Simulation summary

WNi (Pmma) by DFT (PBEsol) => mean atomic volume 12.9 Å³/atom
CaLaCo4Ge4 (P4/mmm) by DFT (PBEsol) (remark: without LO-TO splitting) => ω$_{max}$(Γ) 299 cm-1
SrB$_{2}$PbSe$_{6}$ (R$\bar{3}$) by MACE-MPA-0 (machine-learned potential) => stiffness matrix element C44 6.35 GPa, polycrystalline Poisson's ratio ν (Hill average) 0.406, polycrystalline longitudinal sound velocity 2.802 km s⁻¹, polycrystalline shear wave velocity 1.114 km s⁻¹, elastic-constant Debye temperature T$_{D}$ 123.0 K
PbTiGe$_{2}$O$_{7}$ (C2), at the lattice parameters of CaTiGe$_{2}$O$_{7}$ by hybrid DFT (HSE06) => theoretical energy band gap 3.61 eV
CsCoS2 (No. 160), same cell size and shape as CsIrS2 by MVS => electron band mass 0.74 m_0
Cu$_{4}$Zn$_{3}$ (Immm), pressure: 5 GPa by r2SCAN+rVV10 => theoretical energy band gap 0.00 eV
Al$_{5}$N$_{2}$P$_{2}$Sb (I$\bar{4}$m2) by DFT (PBEsol) => mean atomic volume 16.9 Å³/atom
K$_{2}$HgSiSe$_{4}$ (I$\bar{4}$2m), at the lattice parameters of K$_{2}$HgGeSe$_{4}$ by DFT (PBEsol) => elastic-constant Debye temperature T$_{D}$ 165.6 K
Y4CNS2 (P2/m), +1.6% biaxial strain in the (001) plane by MGGAC => DOS near E$_{F}$ (about ±0.2 eV) 0.207 states/eV per atom
KAgPtF$_{6}$ (P312), (0001) biaxial strain, ε$_{∥}$ = +2%, ε$_{⊥}$ = 0 by DFT (r2SCAN) => mean NN distance 2.101 Å, min. K–1NN distance 2.711 Å, longest K–neighbour distance in the first coordination sphere 2.711 Å
Sr$_{2}$VO$_{3}$ (C2/m) by DFT (PBEsol) => Hill shear modulus 75.18 GPa, Young's modulus E in the Hill approximation 187.1 GPa, largest on-site spin moment 2.131 Bohr magnetons, polycrystalline Poisson's ratio ν (Hill average) 0.244, polycrystalline longitudinal sound velocity 6.319 km s⁻¹, polycrystalline shear wave velocity 3.676 km s⁻¹
Cd$_{3}$ZnHg$_{2}$O$_{6}$ (C2/m), C2/m atomic arrangement with 33% mixed pairs by DFT (r2SCAN) => total energy minus that of the C2/m configuration in which 67% of pairs are unlike -17.40 meV/atom
H8N2ClF (F-43m) by MS2 => reciprocal of the direction-averaged inverse hole effective mass 2.066 m_0
SrCu2O2 (I41/amd), -2% biaxial strain in the (100) plane by DFT (r2SCAN) => mean atomic volume 14.4 Å³/atom
sodium tin trichloride (Pm) by DFT (r2SCAN) => heat of formation -1.46 eV per atom
FeAg$_{3}$F$_{7}$ (Cmmm), shear strain of +3.6% between the [100] and [001] directions by hybrid DFT (HSE06) => largest on-site spin moment 4.353 Bohr magnetons
TiVCrN$_{3}$ (P3m1) by WC => DOS near E$_{F}$ (about ±0.2 eV) 0.545 states/eV per atom, near-E$_{F}$ spin polarization 4.46 %, largest on-site spin moment 2.094 Bohr magnetons
CoVAl (I4mm) by BEEF-vdW => mean atomic volume 12.5 Å³/atom
Cu2ZnGeS4 (Ama2) by DFT (r2SCAN) => strong-absorption onset (α = 10 μm⁻¹) 1.712 eV, reflectance at 589 nm 27.23 %, optical constant n at 589 nm 3.003, extinction coefficient k at 589 nm 0.693, optical constant n at 193 nm 2.719, extinction coefficient k at 193 nm 1.584; vs lab value: Cu2ZnGeS4 (I-4): refractive index = 2.65 (at 886 nm, variable-angle spectroscopic ellipsometry)
Hf$_{4}$FeCu$_{3}$ (P4/mmm) by DFT (PBEsol) => theoretical energy band gap 0.00 eV
WMo2Si2C5 (P3m1) by DFT (r2SCAN) => mean atomic volume 11.8 Å³/atom
cesium copper tribromide (I4/mmm), +1.6% strain applied along the [001] axis by DFT (PBEsol) => mean atomic volume 29.5 Å³/atom; vs lab value: unstrained CsCuBr3 (C2221): volume = 30.98 Å³/atom (diffraction)
ScHf$_{2}$Fe$_{9}$ (R$\bar{3}$m), -3% strain applied along the [0001] axis by PET-OMat-S (machine-learned potential) => mean atomic volume 13.3 Å³/atom
Nb5Ru (P4/mmm), +2% biaxial strain in the (001) plane by SCAN+rVV10 => DOS near E$_{F}$ (about ±0.2 eV) 0.748 states/eV per atom
Ir$_{2}$CoPdSi$_{2}$ (P3m1), (0001)-plane biaxial strain: -3% by DFT (r2SCAN) => magnetic moment per atom 0.21 μB/atom
Ca$_{5}$MgTe$_{5}$S (Cm), (100)-plane biaxial strain: +0.75% by hybrid DFT (HSE06) => theoretical smallest valence-to-conduction band gap at the same k-point 2.857 eV, reciprocal of the direction-averaged inverse hole effective mass 0.407 m_0, E(ε) − E(0) 0.746 meV/atom, average of the two in-plane principal stresses (tension taken as positive) 0.564 GPa
Ge$_{5}$Si$_{3}$ (P$\bar{4}$m2) by DFT (PBEsol) => heat of formation 0.02 eV per atom
C4H7BrINTe2 (Cc), at 6 GPa by DD-r2SCANH => theoretical energy band gap 2.50 eV
Ag3Ga2BiSe6 (C2/m), on the lattice of Ag3InGa2Se6 by DFT (r2SCAN) => mean NN distance 2.669 Å, average distance from the Bi site to its 6 nearest neighbors 2.878 Å
Lu$_{3}$Zn$_{4}$Si$_{2}$ (P$\bar{6}$2m) by OFR2 => heat of formation -0.57 eV per atom
La3SnN2 (I4/mmm), at 2 GPa by hybrid DFT (HSE06) => DOS near E$_{F}$ (about ±0.2 eV) 0.338 states/eV per atom
Ti5MoRh4 (P4/mmm) by SCAN => theoretical energy band gap 0.00 eV